Simulation summary

orthorhombic Sc₂SnSe₄ in Pnma
functional: Meep, on r2SCAN+rVV10 with the gap of HSE06
ER of the wire-grid polarizer (WGP) at 365 nm: 47.8 dB
transmission of the wire grid at 365 nm: 57 %

rhombohedral CuBe₄N₃ in R-3m
functional: r2SCAN+rVV10
theoretical density: 3.84 g/cc
ΔE vs. competing phases: 102 meV per atom
crystal binding energy relative to isolated atoms: 5.21 eV per atom

rhombohedral CdGe₆Te₇ in R3m
functional: r2SCAN+rVV10
volume: 27 A^3/atom

ThBiSb in I4/mmm
functional: r2SCAN+rVV10
theoretical density: 10.13 g/cc
ΔE vs. competing phases: 16 meV per atom
crystal binding energy relative to isolated atoms: 4.72 eV per atom
density of states at the Fermi level: 0.30 per eV per atom

trigonal Cs₃Sb₂Br₉ in P-3m1
functional: r2SCAN+rVV10
theoretical density: 4.41 g/cc
ΔE vs. competing phases: -34 meV per atom
crystal binding energy relative to isolated atoms: 2.87 eV per atom

rhombohedral Nb₃V₂O₆ in R3
functional: r2SCAN+U
theoretical density: 6.13 g/cc
ΔE vs. competing phases: 19 meV per atom

tetragonal Ru₂ZnGa₄Ge in P4₂/m, temperature: 600, bands: hse06, carriers: holes, doping: 19
functional: strained cells' levels (r2SCAN, without spin-orbit coupling)
hole deformation potential: 1.4 eV

LaTiRuO6 in P6322, temperature: 300
functional: Boltzmann equation in r2SCAN+U
mean relative phonon linewidth at 300 K (BTE, r2SCAN+U): 2.44 %
relative contribution of phonon coherences to the lattice thermal conductivity at 300 K (BTE, r2SCAN+U): 6.87 %

cubic Ba₂ScHfO₆ in Fm-3m
functional: r2SCAN
shear modulus μ: 81 GPa
Young's modulus of elasticity: 204 GPa

orthorhombic BaCu₂O₄ in Fmmm
functional: r2SCAN+U
shear modulus μ: 29 GPa
Young's modulus of elasticity: 76 GPa

Sc4Ga4Ti7GeNb4Sb4O48 in Cm, (100) surface
functional: r2SCAN
surface energy per unit area: 1.1 J m-2

hexagonal Zr₅IrSb₃(10-10) surface in P6₃/mcm
functional: r2SCAN
surface energy per unit area: 1.0 J m-2

triclinic Sr₃CaB₈O₁₆ in P-1
functional: r2SCAN
clamped-ion dielectric permittivity ε(∞): 2.73
frequency of the softest optical mode at the Brillouin-zone center: 55 1/cm
maximum zone-center phonon frequency with LO-TO splitting: 1444 1/cm

MgC2 in P42/mnm
functional: MPB, on r2SCAN with the gap of HSE06
minimum center-to-center spacing of two waveguides at a wavelength of 450 nm: 698 nm

cubic Lu₂O₃ in Ia-3
functional: r2SCAN
largest principal value of the r2SCAN BTE lattice thermal conductivity tensor at 300 K: 13.77 W/m·K

orthorhombic Hf₂TiPt₃Zn₃ in Pnma
functional: Meep, on r2SCAN
dense L/S contrast of the mask: 94.0 %
mask ΔBF between two pitches: 7.8 nm

monoclinic Ba₄Ca₂Si₃O₉(CN₂)₃ in C2/c
functional: PBE0
volume: 17 A^3/atom

tetragonal LiPd₂Ga in P4/mmm
functional: r2SCAN
formation enthalpy: -0.7 eV per atom

orthorhombic AgGeSbO₅ in Pna2₁
functional: HSE06
theoretical minimum direct band gap: 2.84 eV

orthorhombic CsRbInSb₂ in Cmcm
functional: HSE06
theoretical minimum direct band gap: 1.02 eV
theoretical band gap with SOC: 1.02 eV

tetragonal Cs₂Rb₄O in I4₁/acd, wavelength: 633, thickness: 10
functional: PBEsol
minimum plasma frequency over polarization directions: 2.03 eV
intermediate-to-maximum principal plasma frequency ratio: 1
width of the transparency window above the lowest plasmon: 9.07 eV
optical reflectance for 633 nm light: 59 %
plasmonic quality factor −ε_1/ε_2 at 633 nm: 1.54
lightness L*: 72

BiInSe in Pnma, temperature: 300
functional: r2SCAN+rVV10
c-axis phonon thermal conductivity κ_ph at T = 300 K (Boltzmann transport equation, r²SCAN meta-GGA): 1.56 W/m·K

tetragonal CaCu₉Zn₄ in I4/mcm
functional: phonons alone in r2SCAN, at 300 K
electron MFP at 300 K from r²SCAN: 11.2 nm

K2Zn3Sn2Sb6 in I-43m
functional: r2SCAN
theoretical density: 5.32 g/cc
ΔE vs. competing phases: 37 meV per atom
crystal binding energy relative to isolated atoms: 2.38 eV per atom

β-HfB₂O₅
functional: HSE06
formation enthalpy: -2.9 eV per atom

1T-HfS₂ in P-3m1
functional: HSE06+D3
theoretical band gap: 1.6 eV
expt.: band gap = 1.99 eV (1T, CdI2-type, 300 K, optical absorption)

orthorhombic TiSnS₃ in Pnma
functional: rev-vdW-DF2
theoretical density: 4.10 g/cc
ΔE vs. competing phases: 5 meV per atom

orthorhombic Zr₂VCo in Pnma
functional: r2SCAN
formation enthalpy: 0.1 eV per atom

triclinic CuNOF₄ in P-1
functional: a learned potential, harmonic, on a structure that the potential relaxed and DFT didn't
lowest zone-center optical phonon frequency (MLIP, imaginary shown as negative): 50 1/cm
ML-potential frequency of the top Gamma-point phonon excluding the LO shift: 2349 1/cm
lowest vibrational wavenumber among modes that double the unit cell (machine-learned force field, negative when imaginary): 30 1/cm
largest imaginary phonon frequency from a machine-learning potential (given as negative, 0 if none): 0 1/cm
phonon ω_max (MLIP): 2356 1/cm
⟨ω_ph⟩ (ML potential): 374 1/cm

InSn2Br5 in I4/mcm, (310) surface
functional: r2SCAN+rVV10
surface energy per unit area: 0.2 J m-2

trigonal AlHf₇N₈ in P3m1, compare: mixture
functional: RPBE
V_0 (RPBE): 11.95 A^3/atom
energy of formation E_f at the RPBE level: -1.354 eV per atom

trigonal AlSiAs in P3m1, temperature: 300
functional: Boltzmann equation in r2SCAN
r²SCAN-calculated mean κ_ph at 300 K: 63.3 W/m·K
worst-direction phonon thermal conductivity k_ph at 300 K (Boltzmann transport, r2SCAN): 49.36 W/m·K
κ_L anisotropy (max/min) at 300 K from the r²SCAN phonon BTE: 1.42
r2SCAN BTE mode-averaged phonon linewidth normalized by frequency at 300 K: 0.32 %
r2SCAN BTE coherent share of κ_lat at 300 K: 0.28 %